Calculated properties

Na2Al2SiSn (P4mm) | revTPSS (remark: doubtful) | DOS within ~0.2 eV of EF: 0.185 states/eV per atom
HgSiBi2 (P3m1) | DFT-r2SCAN | DOS within ~0.2 eV of EF: 0.458 states/eV per atom | average band velocity magnitude at EF: 4.559 10⁵ m/s
AlB2-type tantalum diboride | DFT-r2SCAN | DOS within ~0.2 eV of EF: 0.323 states/eV per atom | average band velocity magnitude at EF: 9.093 10⁵ m/s | Voigt–Reuss–Hill shear modulus: 208.3 GPa | Hill Young's modulus EH: 512.5 GPa | elastic stiffness coefficient c11: 624.2 GPa | elastic stiffness coefficient c12: 151.9 GPa [experiment: shear modulus 228 GPa (powder), Young's modulus 550 GPa]
CaTiCd4Sb4 (P2/m) | DFT-PBEsol | DOS within ~0.2 eV of EF: 0.429 states/eV per atom | spin polarisation of the electronic states near the Fermi level: 73.55 % | largest single-site spin moment (m_max): 1.266 μB
CuZnO2 (Cm), P = 12 GPa | PBE+D4 | DOS within ~0.2 eV of EF: 0.693 states/eV per atom
RuPt (P4/mmm), +0.8% biaxial strain parallel to (001) | DFT (LDA) | DOS within ~0.2 eV of EF: 1.312 states/eV per atom | average band velocity magnitude at EF: 4.916 10⁵ m/s | E_strained − E_unstrained: 2.675 meV/atom | direction-averaged in-plane stress σip (positive for tension): 3.670 GPa
NdAuPb (P63mc) | r2SCAN+D3(BJ) | DOS within ~0.2 eV of EF: 1.615 states/eV per atom | spin polarisation of the electronic states near the Fermi level: 79.47 % | largest single-site spin moment (m_max): 3.041 μB
GeSi4C4Sn (P3m1) | GFN1-xTB (tight binding) | DOS within ~0.2 eV of EF: 0.084 states/eV per atom